First-principles data

compound & symmetry & theory & result & measured \\
\hline
BaIrO₃ & Pm3̄m, cubic & SCAN & formation energy per atom -1.73 eV per atom & - \\
scheelite HfGeO₄ & - & revPBE & volume per atom 10.8 Å3/atom & volume 10.34 Å³/atom (diffraction) \\
NaSb & P2₁/c, monoclinic & SCAN & formation energy per atom -0.39 eV per atom & formation enthalpy -64 kJ/mol (298 K, thermochemical tables) \\
AlB2-type NbB2 & P6/mmm & r2SCANh & unit-cell edge length a 3.101 Å; lattice parameter c 3.301 Å & a = 3.1, c = 3.31 Å (C32) \\